P substituting for Si (site 2 of 5) in SiC (P3m1) (1 in 20) was studied in PBE+D3(BJ), where its calculated widest gap near the Fermi level equals 1.684 eV and its calculated gap between filled and empty levels equals 0.000 eV. In experiments on undoped SiC (3C), the band gap is 2.3 eV (indirect; same value listed for 0 K and room temperature).
Within GGA-PBEsol, a neutral nitrogen antisite on the gallium site (N$_\text{Ga}$) in hexagonal gallium(III) nitride (36-atom cell) is found to have a calculated widest gap near the Fermi level of 0.960 eV and a calculated gap between filled and empty levels of 0.960 eV. In the lab, undoped GaN (2H, P63mc) shows a band gap of 3.4 eV.
Within PBE0, EuPb3Te4 (Pm-3m) is found to have a calculated widest gap near the Fermi level of 1.772 eV, a calculated gap between filled and empty levels of 1.772 eV and a largest spin moment on one atom of 6.715 μB.
Within HSE06+D3(BJ), ordered Sc$_{0.875}$Al$_{0.125}$N (C2/m, no. 12) is found to have a calculated widest gap near the Fermi level of 1.083 eV and a calculated gap between filled and empty levels of 1.083 eV.
A neutral cadmium antisite on the mercury site (Cd$_\text{Hg}$) in Cd$_{5}$Hg$_{2}$SeTe$_{6}$ (Imm2, no. 44) (28-atom cell) was studied in r²SCAN, where its calculated widest gap near the Fermi level equals 0.651 eV and its calculated gap between filled and empty levels equals 0.651 eV.
Within HSE06@PBE, MgZnGe$_{2}$O$_{6}$ (R3, no. 146) is found to have a calculated widest gap near the Fermi level of 4.868 eV and a calculated gap between filled and empty levels of 4.868 eV.
Within mBJ, antimony on the phosphorus site (Sb$_\text{P}$) in ordered GaAs$_{0.75}$P$_{0.25}$ (P$\bar{4}$3m, no. 215) (1 in 4) is found to have a calculated widest gap near the Fermi level of 1.697 eV and a calculated gap between filled and empty levels of 1.697 eV. In the lab, GaAs0.75P0.25 (alloy, F-43m) shows a band gap of 1.72 eV (film, photoluminescence).
Mg$_{4}$Zn$_{2}$O$_{5}$Cl (P3m1, no. 156) (far pair) was studied in r²SCAN0 (remark: doubtful), where its calculated widest gap near the Fermi level equals 2.959 eV.
Within HSE06@PBE, InGaAl2O6 (R3) is found to have a calculated widest gap near the Fermi level of 4.835 eV and a calculated gap between filled and empty levels of 4.835 eV.
Within HSEsol, indium on the germanium site (In$_\text{Ge}$) in ordered Ge$_{0.5}$Si$_{0.5}$O$_{2}$ (C222$_{1}$, no. 20) (1 in 4) is found to have a calculated widest gap near the Fermi level of 5.434 eV and a calculated gap between filled and empty levels of 0.000 eV.
Within HSE, a neutral Fe-on-Ru antisite in RuFeS4 (P2/m) (under +1.5% of biaxial strain in the (010) plane (on the ordered crystal's own axes), 24-atom cell) is found to have a calculated widest gap near the Fermi level of 1.899 eV and a calculated gap between filled and empty levels of 1.899 eV.
Within GGA-PBEsol, Ta$_{3}$VO$_{10}$ (Pm, no. 6) is found to have a calculated widest gap near the Fermi level of 1.427 eV and a calculated gap between filled and empty levels of 1.427 eV.
Ga$_{2}$Al$_{2}$P$_{3}$As (Cm, no. 8) was studied in PBE+D3(BJ), where its calculated widest gap near the Fermi level equals 1.421 eV and its calculated gap between filled and empty levels equals 1.421 eV.
Si substituting for As (next to 1 Al and 3 Ga) in Ga3AlAs4 (Amm2) (6.25% Si) was studied in RPBE, where its calculated widest gap near the Fermi level equals 0.634 eV and its calculated gap between filled and empty levels equals 0.000 eV. Experimentally, Ga0.75Al0.25As (alloy, F-43m) has a band gap of 1.81 eV (film, 300 K, direct, reflectivity).
Within r²SCAN, a neutral vacancy on the oxygen sublattice (V$_\text{O}$) (4-fold site) in ordered Sn$_{0.5}$Si$_{0.5}$O$_{2}$ (Cmmm, no. 65) (24-atom cell) (remark: doubtful: a label or description may not fit the structure that was computed) is found to have a calculated widest gap near the Fermi level of 2.775 eV and a calculated gap between filled and empty levels of 2.775 eV.
Within LDA (VWN), Cd$_{2}$HgZnS$_{4}$ (P3m1, no. 156) is found to have a calculated widest gap near the Fermi level of 0.455 eV and a calculated gap between filled and empty levels of 0.455 eV.